At the MACE-MPA-0+D3(BJ) (machine-learned potential) level, orthorhombic CH$_3$Cl$_3$Sn [Pnma] shows a cell volume per atom of 20.9 A^3/atom. In experiments on it, the volume is 20.38 Å³/atom (293 K, diffraction).
At the HLE16 level, Ga6S2OSe6 [Imm2] (remark: doubtful) shows a direction-averaged hole mass m$_h$ (harmonic mean) of 2.636 mₑ.
According to DFT (PBEsol), trigonal Hf$_2$TaV$_3$C$_4$ [P$\bar{3}$m1] has a lowest zone-centre optic mode frequency (negative when imaginary) of -54.41 cm⁻¹.
At the HSE06+D3 level, monoclinic GeBr$_4$ [C2/c] (under an applied pressure of 8 GPa) shows an average electron effective mass of 0.97 mₑ.
At the DFT (PBEsol) level, Sn5Ge3Si4 [P3m1] shows a cell volume per atom of 26.2 A^3/atom.
According to DFT (r2SCAN), trigonal TaTi$_2$SiC$_4$ [P3m1] (ε$_{biax}$ = -4.5% in the (10$\bar{1}$0) plane, all other strains zero) has a calculated band gap of 0.00 eV.
According to HSE06+D3, triclinic Na$_2$H$_{16}$SO$_{12}$ [P$\bar{1}$] (ε$_{biax}$ = +0.75% in the (001) plane) has a longest Na bond length in the first coordination shell of 2.614 Å.
According to WC, tetragonal Rb$_2$Sc$_2$Bi$_2$S [I4/mmm] has an electronic DOS in a window of about ±0.2 eV centered on the Fermi energy of 0.267 states/eV per atom.
According to DFT (PBEsol), GeSi3O8 [Cmmm] has a calculated minimum direct band gap of 3.851 eV.
According to r²SCAN+rVV10, tetragonal VNi$_2$Al [P4/mmm] has an electronic DOS in a window of about ±0.2 eV centered on the Fermi energy of 0.879 states/eV per atom and an average Fermi velocity of 3.314 10⁵ m/s.
At the r²SCAN+D3(BJ)-ATM level, C18H14O2S2 [P-1] (at 4 GPa) shows a cell volume per atom of 8.6 A^3/atom. In the lab, C18H14O2S2 (P-1) at ambient pressure shows a volume of 10.94 Å³/atom (293 K, diffraction).
According to vdW-DF3-opt1, RuZn7 [Fm-3m] has an electronic DOS in a window of about ±0.2 eV centered on the Fermi energy of 0.487 states/eV per atom.
According to DFT (r2SCAN), tetragonal WCo$_2$Ni [P4/mmm] (uniaxial [001] strain of -1.2%) has an a-axis lattice constant of 3.641 Å, a c-axis lattice parameter of 3.428 Å, a mass density of 13.17 g cm⁻³, an average nearest-neighbor distance of 2.500 Å, a minimum first-shell distance around Ni of 2.500 Å and a longest Ni bond length in the first coordination shell of 2.575 Å.
At the PET-OMat-S (machine-learned potential) level, tetragonal CdLa$_5$S$_8$ [I$\bar{4}$] shows a C$_{44}$ of 23.91 GPa, a Poisson's ratio (Voigt–Reuss–Hill average) of 0.319, a v$_L$ (polycrystal) of 4.231 km s⁻¹, a speed of sound (shear waves, polycrystal) of 2.179 km s⁻¹ and a θ$_D$ from the mean sound velocity of 252.0 K.
According to DFT (PBEsol), HgMoO4 [C2/c] has a cell volume per atom of 13.6 A^3/atom. As measured, it has a volume of 13.58 Å³/atom (diffraction).
According to DFT (LDA), PbZn5Te6 [P3m1] has a calculated band gap of 0.52 eV.
According to DFT (r2SCAN), tetragonal ordered In$_{0.25}$Al$_{0.75}$P [P$\bar{4}$m2] has a calculated minimum direct band gap of 1.900 eV.
According to vdW-DF-cx, orthorhombic ordered Ge$_{0.5}$Si$_{0.5}$O$_2$ [Fdd2] (uniaxial [001] strain of +1.5%) has a direction-averaged hole mass m$_h$ (harmonic mean) of 2.268 mₑ, a strain-induced change in total energy of 0.542 meV atom⁻¹ and an applied uniaxial stress (σ > 0 for tension) of 0.810 GPa.
According to DFT (r2SCAN), orthorhombic tridymite (SiO$_2$) [C222$_1$] (+3.6% shear deformation between [001] and [100]) (remark: doubtful) has a direction-averaged hole mass m$_h$ (harmonic mean) of 3.058 mₑ.
According to DFT (r2SCAN), triclinic Ti$_2$Co$_3$NiSiGe$_3$ [P1] (uniaxial [100] strain of +1%) has a calculated band gap of 0.00 eV.
According to PET-OMat-S (machine-learned potential), orthorhombic Ca$_2$BiInS$_5$ [Cmc2$_1$] has a lowest zone-centre optic mode frequency (negative when imaginary) of 34.40 cm⁻¹.
At the r²SCAN-L level, monoclinic SrZrTi$_2$O$_7$ [C2] (using the CaZrTi$_2$O$_7$ cell parameters) shows a calculated minimum direct band gap of 3.898 eV.
At the BLYP+D3 level, tetragonal Cs$_2$MgGeS$_4$ [I$\bar{4}$2m] shows a direction-averaged hole mass m$_h$ (harmonic mean) of 1.039 mₑ, an arithmetic mean of the Voigt and Reuss shear moduli of 8.15 GPa, a polycrystalline Young's modulus (Hill) of 21.69 GPa, a C$_{11}$ of 37.91 GPa and a C$_{12}$ of 10.60 GPa.
At the DFT (LDA) level, cubic Ba$_2$NbMoO$_6$ [Fm$\bar{3}$m] (remark: not the ground state) shows a net magnetization of 0.01 μB/atom.
At the r²SCAN+D3(BJ) level, monoclinic Ti$_2$SnPtS$_8$ [P2/m] shows an average distance from the S site to its 3 nearest neighbors of 2.457 Å.
According to PET-OMAD-S (machine-learned potential), tetragonal MgTaRuCu [P4$_2$22] has a speed of sound (shear waves, polycrystal) of 2.192 km s⁻¹ and a θ$_D$ from the mean sound velocity of 297.6 K.
According to M06-SX, γ-CsPbI$_3$ (ε$_{biax}$ = -0.75% in the (001) plane) has a calculated minimum direct band gap of 3.551 eV.
According to hybrid DFT (HSE06), tetragonal Cd$_2$SiTe$_4$ [I$\bar{4}$2m] has a calculated minimum direct band gap of 2.365 eV and a direction-averaged hole mass m$_h$ (harmonic mean) of 0.511 mₑ.
According to AM05, monoclinic CsH$_3$Cu$_2$S$_2$O$_{10}$ [C2/m] has a cell volume per atom of 12.9 A^3/atom.
According to DFT (PBEsol), A15 Cr$_3$Ru has a mass density of 8.935 g cm⁻³, an average nearest-neighbor distance of 2.353 Å, an a-axis lattice constant of 4.572 Å and an average distance from the Ru site to its 12 nearest neighbors of 2.556 Å. In the lab, Cr3Ru (Pm-3n) shows a = 4.683 Å (A15, annealed).
At the HISS level, orthorhombic TaPd$_3$ [Pmmn] (using the TaNi$_3$ cell parameters) shows an electronic DOS in a window of about ±0.2 eV centered on the Fermi energy of 0.296 states/eV per atom.
According to PET-MAD-S 1.6 (machine-learned potential), tetragonal ordered PbSn$_{0.5}$Si$_{0.5}$As$_2$ [I$\bar{4}$] has a lowest zone-centre optic mode frequency (negative when imaginary) of 22.60 cm⁻¹.